Ta3W2Ni in No. 65; MACE-MPA-0 (machine-learned potential); volume: 16.3 Å³/atom
C2F6Se in P21/m, at 1.5 GPa; HSE06+D3 (remark: doubtful: two programs disagree under rev-vdW-DF2); volume: 13.4 Å³/atom
C32H34N2O2Te2 in No. 2; rVV10; volume: 9.2 Å³/atom
tetragonal rutile SnO2, uniaxial strain ∥ [110]: -0.8%; HISS; volume: 11.7 Å³/atom; vs experiment: unstrained SnO2 (P42/mnm): volume 11.91 Å³/atom (diffraction)
Mg4Sn3 in No. 71, at p = 2 GPa; DFT (LDA); volume: 22.0 Å³/atom
C4Cl3CoO4Ge in No. 146, at p = 2 GPa; optB88-vdW (remark: doubtful: the cell isn't fully relaxed); volume: 16.9 Å³/atom
HgIn4Sb4Se in No. 160, uniaxial strain ∥ [11-20]: +1.6%; SOGGA; volume: 33.4 Å³/atom
BeCu2ZrS4 in No. 5; DFT (r2SCAN); volume: 18.5 Å³/atom